Calculated properties

At the DFT (r2SCAN) level, Nb2VW in Fm-3m shows a volume of 16 Å³/atom.
At the MACE-MPA-0 (machine-learned potential) level, tetragonal Al4Hf2La in I4/mmm, tetragonal shows a volume of 21 Å³/atom.
Experiment gives ScTe (P63/mmc) a volume of 24.71 Å³/atom (293 K, diffraction). According to hybrid DFT (HSE06), hexagonal ScTe in P63/mmc, hexagonal has a volume of 25 Å³/atom.
According to PBE0, orthorhombic ordered BaMgSi0.5Ge0.5 in Pmc21, orthorhombic has a volume of 28 Å³/atom.
According to hybrid DFT (HSE06), orthorhombic Ag4Al3 in Immm, orthorhombic has a volume of 17 Å³/atom.
At the DFT (r2SCAN) level, tetragonal AsF5ORb2 in I4mm, tetragonal (+0.5% (110) biaxial strain) shows a volume of 18 Å³/atom.
According to hybrid DFT (HSE06), rhombohedral AlPd3 in R-3m, rhombohedral has a volume of 15 Å³/atom.
According to DFT (r2SCAN), trigonal CSn11 in P3m1, trigonal has a volume of 32 Å³/atom.
According to hybrid DFT (HSE06), orthorhombic ordered K0.5Na0.5Mg0.25Zn0.75P in Fmm2, orthorhombic (+1% strain applied along the [100] axis) has a volume of 22 Å³/atom.
At the DFT (r2SCAN) level, cubic AlO6Sr2W in Fm-3m, cubic shows a volume of 12 Å³/atom.
According to DFT-LDA, monoclinic KRbS5 in Cm, monoclinic (1.5 GPa) has a volume of 24 Å³/atom.
At the DFT-LDA level, cubic InIrMgZr in F-43m, cubic (+3% strain applied along the [110] axis) shows a volume of 17 Å³/atom.
According to optB88-vdW, AlBP2 in R3m (at 6 GPa) has a volume of 16 Å³/atom.
At the HISS level, tetragonal MgRhZr2 in P4mm, tetragonal (1.5 GPa) shows a volume of 19 Å³/atom.
According to optB88-vdW, tetragonal CsMgNaSe2 in I-4m2, tetragonal has a volume of 30 Å³/atom.
According to DFT (r2SCAN), VMoSi2C4 in P3m1 has a volume of 11 Å³/atom.